First-principles data

Calculations on vacancy-ordered double perovskite cesium hexachlorostannate(IV) with r²SCAN+rVV10 yield a formation energy of -1.88 eV per atom.

Calculations on rock salt sodium hydride with HSE06 yield a computed band gap of 4.87 eV.

With r2SCAN, we obtain for KNi2S2 (space group I4/mmm) (remark: the magnetic order is undecided) a magnetic moment of 0.56 μB per atom.

With AFQMC on cohesion (against r²SCAN), we obtain for ZrCaN₂ (space group I4₁/amd) a correction by AFQMC to the cohesive energy of 0.01 eV per atom.

Calculations on Al₂CuAsSe₂ (space group I4̄m2) with HSE06 yield a computed least direct gap of 1.85 eV.

With r2SCAN, we obtain for Co₃Mn₅ (space group P4/mmm) a computed band gap of 0.00 eV.

With r²SCAN+rVV10, we obtain for the (11-20) surface of Ba3Bi2O8 (space group R-3m) a surface energy of 0.69 J/m².

With r2SCAN, we obtain for Ti₅Sr₄BaO₁₅ (space group P4/mmm) a volume of 12.1 Å³ per atom.

With r2SCAN, we obtain for Pt₂Si₃(101̄2) surface (space group P6₃/mmc) (remark: perhaps lowered by a distortion) a surface energy of 1.21 J/m².

With HSE06, we obtain for Li₄O₃H₃Br (space group P2₁/m) a magnetic moment of 0.00 μB per atom.

With r2SCAN, we obtain for Ir₅Y₆ (space group Immm) a shear modulus of 47 GPa and a Young's modulus of 125 GPa.

With DD-r²SCANH with spin-orbit coupling, we obtain for PdSe₄S₂I₂ (space group P1̄) a computed band gap of 1.22 eV.

Calculations on InGeSe (space group R3̄m) with TASK yield a computed excess of the least direct gap over the band gap in TASK of 0.00 eV.

With r2SCAN, we obtain for TiMnSm₂O₆ (space group P2₁/c) a largest altermagnetic splitting of 0.12 eV, a mean altermagnetic splitting of 0.048 eV and a lead of the best altermagnetic order over the best other of -5.0 meV per magnetic atom.

With r2SCAN, we obtain for the (0001) surface of Ca3N2 (space group R-3c) a work function of 2.56 eV.

With r2SCAN, we obtain for Ba₃As₁₄ (space group P2₁/c) a magnetic moment of 0.00 μB per atom.

With HSE06, we obtain for chalcopyrite ZnSnAs2 (space group I-42d) a computed least direct gap of 0.70 eV. Measurements on it find a band gap of 0.7 eV (polycrystal, thermal gap from Arrhenius slope of high-temperature conductivity).

With r2SCAN, we obtain for cubic perovskite NiCaH₃ a formation energy of -0.52 eV per atom.

With diffusion Monte Carlo on cohesion (with LDA's fixed nodes, against r²SCAN+rVV10), we obtain for Ca2OI2 (space group Ibam) a correction by diffusion Monte Carlo to the cohesive energy of -0.28 eV per atom.

Calculations on Sr2NbO4 (space group I4/mmm) with r2SCAN yield a magnetic moment of 0.00 μB per atom.

Calculations on Co₂BaGe₂ (space group I4/mmm) with r2SCAN yield a shear modulus of 36 GPa and a Young's modulus of 90 GPa.

With HSE06, we obtain for Rb₂Mg(H₂P₂O₇)₂·2H₂O (space group P1̄) a computed band gap of 7.43 eV.

Calculations on SrBa₅O₆ (space group C2/m) with HSE06 yield a computed band gap of 3.48 eV.

Calculations on CoZrGe₂ (space group Pbam) (double counting: fixed, bands: r2scan, kelvin: 600) with r²SCAN+DMFT at 600 K with a fixed double counting, paramagnetic yield a paramagnet's gap by DMFT of 0.0 eV, a mass enhancement by DMFT of 1.31, an electronic heat capacity coefficient γ by DMFT, per formula unit of 10.3 mJ/(mol K²), a paramagnet's largest lasting local moment along one axis by DMFT of 0.27 μB and a largest instantaneous local moment along one axis by DMFT of 1.42 μB.

With r2SCAN, we obtain for ZrHf₅C₄(001) surface (space group C2/m) a surface energy of 2.22 J/m².

With r²SCAN+U, we obtain for MnCaSiO₄ (space group Pnma) a magnetic moment of 0.00 μB per atom.

With a photovoltaic cell's simulation (drift-diffusion, with G0W0's gap and AMSET on r²SCAN's bands), we obtain for AlCdSbS (space group R3m) (light: sun, lifetime: 1, gap: G0W0, bands: semilocal) a cell efficiency in sunlight of 10.6 %, an open-circuit voltage in sunlight of 0.45 V, a short-circuit current per watt in sunlight of 350 mA/W and a fill factor in sunlight of 68 %.

With PBEsol+DMFT at 600 K with a fixed double counting, we obtain for ZrNb7 (space group R-3m) a magnetic ions' share of the states at the poorer edge of the gap by DMFT, taken as 0 if there is no gap or a wide band sets it of 0.00 %.

With r²SCAN+DMFT at 600 K with a fixed double counting, we obtain for Ti₂LiO₄ spinel (double counting: fixed, bands: r2scan, kelvin: 600) a magnetic ions' share of the states at the poorer edge of the gap by DMFT, taken as 0 if there is no gap or a wide band sets it of 0.00 %.

With r2SCAN, we obtain for FeMnB₂ (space group Pmc2₁) a density of 6.61 g/cm³, an energy above competing phases of 18 meV/atom, a cohesive energy of 5.44 eV/atom and a states at Fermi level of 0.46 per eV per atom.

With r²SCAN+rVV10, we obtain for pašavaite (Pb₂Pd₃Te₂) a density of 9.89 g/cm³, an energy above competing phases of 7 meV/atom, a cohesive energy of 3.88 eV/atom and a states at Fermi level of 0.23 per eV per atom. Measurements on it find a density of 10.18 g/cm³ (pašavaite, calculated from X-ray cell).

With r2SCAN, we obtain for alpha-Cu₄BaS₃(013) surface a surface energy of 0.49 J/m².